Simulation summary

- C4H5IN2O [P-1], at 2 GPa: rVV10 volume 10.5 Å³ per atom [experiment: C4H5IN2O (P-1) at ambient pressure: volume 12.42 Å³/atom (296 K, diffraction)]
- La2Na2SbCl5 [I4/mmm]: rev-vdW-DF2 (remark: doubtful: the gap is so narrow that the bands may be crossed or inverted) calculated smallest direct gap 0.074 eV
- Ge7S2SeTe4 [R3m], (0001) plane strained biaxially by +0.8%: DFT (r2SCAN) strain normal to the (0001) plane -1.038 %
- SrCd2YTe4 [P2/m]: MACE-MPA-0 (machine-learned potential) energy of formation -0.94 eV per atom
- MgLa2SiS6 [R-3]: GAM volume 21.3 Å³ per atom
- SbNO [I212121], -1.5% uniaxial strain along [001]: DFT (r2SCAN) mean electron mass 0.45 electron masses
- Rh2Al3 [P-3m1]: DFT-PBEsol volume 15.2 Å³ per atom
- La2AgAuSn4 [Amm2], on the lattice of La2AgAuGa4: DFT (r2SCAN) mean distance to the nearest neighbour 2.800 Å, mean distance from the Sn site to its 5 nearest neighbours 2.790 Å
- VMnRbF6 [P312]: DFT-PBEsol energy of formation -2.61 eV per atom
- AuRbH2S2 [Pm]: SevenNet-l3i5+D3(BJ) (machine-learned potential) (remark: doubtful: it relaxed to a cell whose proportions differ from the given one's by over 8%) shear modulus (Hill average) 6.53 GPa, Young's modulus (Hill average) 17.17 GPa, Poisson's ratio (Hill average) 0.314, longitudinal speed of sound in a polycrystal 2.270 km/s, transverse speed of sound in a polycrystal 1.181 km/s, elastic Debye temperature 143.5 K
- VW4S6Se4 [P3m1]: rVV10 volume 19.6 Å³ per atom
- Zr8OsRu [P-1], -1.6% uniaxial strain along [001]: PET-OMat-S (machine-learned potential) energy relative to the unstrained cell 2.511 meV/atom, uniaxial stress, positive in tension -2.484 GPa